Computed values

K3Sc3Se2STe3 (Cm), +1.6% uniaxial strain along [100] | PET-OMat-S (machine-learned potential) | energy difference ΔE with respect to the unstrained lattice 1.251 meV atom⁻¹ | σ_uniaxial (tensile > 0) 0.866 GPa
InAlPSb (P-4m2) | DFT (LDA) (remark: without LO-TO splitting) | highest-frequency Γ mode without LO–TO splitting 379 cm⁻¹
GaAl3N4 (P-4m2) | PBEsol on HSE06 bands + SOC | hole mobility in the ab plane at room temperature 38.93 cm² V⁻¹ s⁻¹ | hole mobility along the c axis at room temperature 24.25 cm² V⁻¹ s⁻¹ | average μ_h in the strain plane at room temperature 38.93 cm² V⁻¹ s⁻¹ | 300 K hole mobility in the direction normal to the strained plane 24.25 cm² V⁻¹ s⁻¹
Sr2Mg2SiGe (P4mm) | MACE-MPA-0 (machine-learned potential) (remark: without LO-TO splitting) | highest-frequency Γ mode without LO–TO splitting 256 cm⁻¹
Ge-I | DFT (LDA) | volume per atom 22 Å3/atom; vs experimental value: volume = 22.63 Å³/atom (diffraction)
CdGaSbSe (R3m) | DFT-HSE06 | calculated electronic band gap 0.9 eV
Al5P2As2Sb (R3m), at 6 GPa | r2SCAN+SOC | volume per atom 22 Å3/atom
Al2NP (R3m), -1.2% isotropic strain within the (0001) plane | SCAN0 | calculated E_g (direct) 1.126 eV